{"formula": "HfAg", "sg": "P2_1/m", "xc": "HSE12s", "density of states within about 0.2 eV of the Fermi level [states/eV per atom]": 0.875, "mean Fermi velocity [10⁵ m/s]": 2.894}
{"formula": "SrCu2S2", "sg": "I4/mmm", "xc": "PET-MAD-S 1.6 (machine-learned potential)", "volume [Å³/atom]": 17.8}
{"formula": "Sn5GeSi3C3", "sg": "Cm", "case": "-1% biaxial strain in the (010) plane", "xc": "vdW-DF3-opt1", "theoretical band gap [eV]": 0.00}
{"formula": "Ta4SiC2As", "sg": "P-6m2", "xc": "rev-vdW-DF2", "energy of formation [eV/atom]": -0.62}
{"formula": "ordered Hf0.5Ti1.5Al", "sg": "P-3m1", "xc": "r²SCAN", "density of states within about 0.2 eV of the Fermi level [states/eV per atom]": 0.958}
{"formula": "Mo2Si3C5", "sg": "R3m", "case": "+2% biaxial strain in the (0001) plane", "xc": "HISS", "theoretical band gap [eV]": 0.00}
{"formula": "AlBN2", "sg": "P-4m2", "case": "+1% biaxial strain in the (001) plane", "xc": "HSE", "theoretical smallest direct gap [eV]": 4.389}
{"formula": "ordered In0.75Ga0.25SbSe", "sg": "Cm", "xc": "HSE06+D3(BJ)", "energy of formation [eV/atom]": -0.34}
{"formula": "hexagonal BN", "case": "+1.5% uniaxial strain along [1-100], other dimensions held", "xc": "HSE", "theoretical smallest direct gap [eV]": 5.957, "measured": "BN (hexagonal (layered), P63/mmc): smallest direct gap = 6.42 eV (film, 300 K, photocurrent excitation spectroscopy)"}
{"formula": "GaAlPAs", "sg": "R3m", "case": "-3% uniaxial strain along [0001]", "xc": "PET-MAD-S 1.6+D3(BJ) (machine-learned potential)", "energy relative to the unstrained cell [meV/atom]": 8.502, "uniaxial stress, positive in tension [GPa]": -4.303}
{"formula": "ZnInNO", "sg": "Pmc2_1", "xc": "SevenNet-l3i5 (machine-learned potential)", "volume [Å³/atom]": 14.3}
{"formula": "InBAl3N5", "sg": "R3m", "xc": "PET-MAD-S 1.6 (machine-learned potential)", "volume [Å³/atom]": 10.5}
{"formula": "ZrTa2VSi2", "sg": "Cm", "xc": "r²SCAN", "remark": "doubtful", "Drude plasma energy (mean over directions) [eV]": 3.618}
{"formula": "BaAg2SiS3Se", "sg": "P1", "xc": "r²SCAN", "lattice constant a [Å]": 6.282, "lattice constant b [Å]": 6.318, "lattice constant c [Å]": 6.323, "density [g/cm³]": 4.809, "mean distance to the nearest neighbour [Å]": 2.388}
{"formula": "HfWNb2C4", "sg": "Pmmm", "xc": "optB88-vdW", "density of states within about 0.2 eV of the Fermi level [states/eV per atom]": 0.344}
{"formula": "HfSc2B6", "sg": "P6/mmm", "xc": "OFR2", "density of states within about 0.2 eV of the Fermi level [states/eV per atom]": 0.222}
{"formula": "GaSiCN", "sg": "P3m1", "xc": "HSE", "theoretical smallest direct gap [eV]": 4.130}
{"formula": "LiCdPS4", "sg": "I-4", "case": "on the lattice of LiCdPSe4", "xc": "HSE", "theoretical smallest direct gap [eV]": 4.097}
{"formula": "NbIrCuAl", "sg": "F-43m", "xc": "HISS", "volume [Å³/atom]": 14.4}
{"formula": "Sn3SeS5", "sg": "P3m1", "case": "+0.75% biaxial strain in the (0001) plane", "xc": "LDA", "theoretical smallest direct gap [eV]": 1.039}
{"formula": "alpha-Hf", "case": "+0.5% biaxial strain in the (10-10) plane", "xc": "optB88-vdW", "volume [Å³/atom]": 22.2, "measured": "unstrained Hf (P63/mmc): volume = 22.38 Å³/atom (diffraction)"}
{"formula": "KInC2O6", "sg": "R-3", "xc": "r²SCAN+D3(BJ)-ATM", "remark": "without LO-TO splitting", "top optical phonon [cm-1]": 1418}
{"formula": "Sc2MnNi2Sn", "sg": "P-3m1", "case": "on the lattice of Sc2MnRu2Sn", "xc": "MACE-MPA-0 (machine-learned potential)", "remark": "without LO-TO splitting", "top optical phonon [cm-1]": 225}
{"formula": "Ba2MgP2", "sg": "Cmc2_1", "xc": "LDA", "volume [Å³/atom]": 28.9}